Calculated properties

compound  symmetry  case  experimental value  theory  remark  result
tetragonal TiTe4  #124  (110) slab, 9.1 Å film  -  WC  -  mean density of states in a window of roughly ±0.2 eV centred on E_F 0.220 states/eV per atom
3R-silver indium oxide  -  (10-10) slab, 5.7 Å film  bulk AgInO2 (3-layer polytype, R-3m): band gap 2.1 eV (powder, diffuse reflectance)  DFT (PBEsol)  -  calculated VBM–CBM gap 0.00 eV
monoclinic ordered Ge0.5Si0.5O2  #7  neutral O monovacancy (V_{O}) (site 4 of 4), 24-atom cell, from the pure elements  -  DFT (r2SCAN)  -  ΔE_f 3.23 eV
monoclinic V2OH2F2  #15  -  -  PET-OMat-S (machine-learned potential)  -  bulk modulus B_0 58 GPa
CdSnCl6  R-3  -  -  DFT-LDA  -  effective mass of electrons 0.42 mₑ
Ir4Zn5  -  (110) film, about 11 Å thick ({100} on the underlying cubic axes), with Ga for the outermost Zn  -  DFT (PBEsol)  -  mean density of states in a window of roughly ±0.2 eV centred on E_F 0.687 states/eV per atom
CsClF  I4/mmm  (110) surface, 9.0 Å film  -  r2SCAN+SOC  -  conduction band minimum below the vacuum level 2.68 eV
HfTaSi  -  (001) film, about 7 Å thick (on the ordered crystal's own axes)  -  DFT (r2SCAN)  -  mean density of states in a window of roughly ±0.2 eV centred on E_F 0.576 states/eV per atom
orthorhombic AlYC  #63  -  -  vdW-DF-cx  -  calculated VBM–CBM gap 0.00 eV
hexagonal HfK2H6  #189  substitutional Na on the K site (Na_{K}), 1 in 12  -  PET-OMAD-S (machine-learned potential)  -  energy of substitution 0.28 eV
cubic ordered Ba0.875Ca0.125  #225  -  -  DFT (r2SCAN)  -  lattice parameter a 12.66 Å
trigonal ScLuLa2O6  #156  -  -  SevenNet-l3i5+D3(BJ) (machine-learned potential)  -  lowest Γ-point phonon frequency excluding acoustic modes (imaginary reported as negative) 57.66 cm^-1
tetragonal Ni4TiP2  #136  substitutional Te on the P site (Te_{P}), 1 in 8  -  r2SCAN+rVV10  -  mean density of states in a window of roughly ±0.4 eV centred on E_F 0.726 states/eV per atom
VW4O12  I4/mmm  neutral V interstitial, 34-atom cell, from the pure elements  -  r2SCAN+D3(BJ)  doubtful: it includes the strain energy of another functional's geometry  ΔE_f -0.75 eV
orthorhombic ordered GeSe0.5Te0.5  #26  two-dimensional structure, 1 layer  -  r2SCAN+rVV10  -  average nearest-neighbor distance ⟨d_NN⟩ 2.591 Å; thickness between the outermost atoms 2.707 Å; lattice parameter a 4.022 Å
trigonal Cu2UAs2  #164  -  -  DFT (PBEsol)  -  mean density of states in a window of roughly ±0.4 eV centred on E_F 1.022 states/eV per atom; spin polarization near the Fermi level 91.24 %; highest spin moment of any atom 1.831 Bohr magnetons